First-principles data

Task: estimate the DFT-PBEsol result for TiPd4 in #87 (remark: without LO-TO splitting).
Answer: ω_max(Γ) 201 cm⁻¹

Task: estimate the hybrid DFT (HSE06) result for a (010)-oriented surface of LaNbO4 in #36 (d_slab = 14.6 Å).
Answer: calculated electronic band gap 4.5 eV
As measured, bulk LaNbO4 (monoclinic fergusonite, C2/c) has a band gap of 4.35 eV (powder, UV-vis diffuse reflectance).

Q: What does r²SCAN+D3(BJ)-ATM give for the (010) surface of RuPSe in P21/c (11.8 Å film)?
A: The γ_surf is 1.5 J m-2.

Task: estimate the DFT-PBEsol result for a neutral Si-site vacancy (V_Si) in GdSiO in #12 (24-atom host supercell) (remark: doubtful).
Answer: cell spin magnetic moment 0.580 μ_B and largest local spin magnetic moment μ_spin 6.824 μ_B

Task: estimate the DFT (r2SCAN) result for Sb substituting for Te (site 4 of 5) in Hg5ZnSeTe5 in P1 (1 in 15).
Answer: substitution energy E_sub 1.1 eV

Task: estimate the hybrid DFT (HSE06) result for a neutral Ca vacancy in Ca2Rh3PtSn4 in P-4m2 (30-atom cell, from the pure elements) (remark: doubtful: it includes the strain energy of another functional's geometry).
Answer: formation energy E_f 3.2 eV

Q: What does WC give for BeCu2I4 in #121?
A: The hole conductivity effective mass (directional harmonic mean) is 0.690 mₑ.

Q: What does DFT (r2SCAN) give for a (11-20)-oriented surface of PdAg in #187 (d_slab = 5.6 Å)?
A: The density of states within about 0.2 eV of the Fermi energy is 0.633 states/eV per atom.

Task: estimate the PET-OMAD-S (machine-learned potential) result for Nb2W6Mo3 in #12.
Answer: G_Hill 95.93 GPa, VRH Young's modulus 255.8 GPa, isotropic Poisson ratio (VRH) 0.333, longitudinal sound speed in the polycrystalline material 5.062 km/s, shear sound speed (polycrystalline) 2.531 km/s and θ_D from elastic constants 336.2 K

Q: What does AM05 give for Cd substituting for Zn in AgCuZnGeTe4 in I-4 (1 in 5) (remark: doubtful: it includes the strain energy of another functional's geometry)?
A: The substitution energy E_sub is 0.0 eV.

Task: estimate the r²SCAN+rVV10 result for a (110)-oriented surface of InSnI3 in #12 (d_slab = 12.9 Å) (remark: doubtful: it includes the strain energy of another functional's geometry).
Answer: γ_surf 0.2 J m-2

Task: estimate the hybrid DFT (HSE06) result for a (11-20)-oriented surface of LaSnSbO6 in #149 (d_slab = 10.7 Å).
Answer: ionisation energy 8.0 eV